{"formula": "BeBi3PS4", "sg": "P-43m, no. 215", "xc": "PBE", "volume [Å³/atom]": 24.9}
{"formula": "fluorite-type CoSi2", "xc": "PW91", "volume [Å³/atom]": 13.0, "experiment": "volume 12.87 Å³/atom (diffraction)"}
{"formula": "TiO2", "sg": "C2221, no. 20", "xc": "rigid-ion Morse (force field)", "volume [Å³/atom]": 23.3, "experiment": "TiO2 (P42/mnm): volume 10.40 Å³/atom (diffraction)"}
{"formula": "Sn3GeO8", "sg": "P2, no. 3", "case": "+1% [010] uniaxial strain", "xc": "PBEsol", "volume [Å³/atom]": 11.3}
{"formula": "PtNi5Al2", "sg": "R-3m", "xc": "EAM (force field)", "volume [Å³/atom]": 12.4}
{"formula": "Al3PAs2", "sg": "P3m1, no. 156", "case": "-2.4% biaxial strain parallel to (0001)", "xc": "PBEsol", "volume [Å³/atom]": 21.3}
{"formula": "fluorite ZrO2", "xc": "revPBE", "volume [Å³/atom]": 11.2, "experiment": "volume 11.34 Å³/atom (diffraction)"}
{"formula": "Sc4InN5", "sg": "C2/m, no. 12", "case": "-1% [100] uniaxial strain", "xc": "PET-OMat-S (machine-learned potential)", "volume [Å³/atom]": 11.8}
{"formula": "Mn2Fe2N", "sg": "Cmmm, no. 65", "case": "-2.25% [001] uniaxial strain", "xc": "PBEsol", "volume [Å³/atom]": 9.9}
{"formula": "Ta6O", "sg": "C2/m, no. 12", "case": "-2% biaxial strain parallel to (001)", "xc": "PBEsol", "volume [Å³/atom]": 15.7}
{"formula": "Sn2GePb", "sg": "P3m1, no. 156", "case": "-2% [0001] uniaxial strain", "xc": "PET-MAD-S 1.6 (machine-learned potential)", "volume [Å³/atom]": 33.4}
{"formula": "AlBSb2", "sg": "P3m1, no. 156", "xc": "PBEsol", "volume [Å³/atom]": 23.3}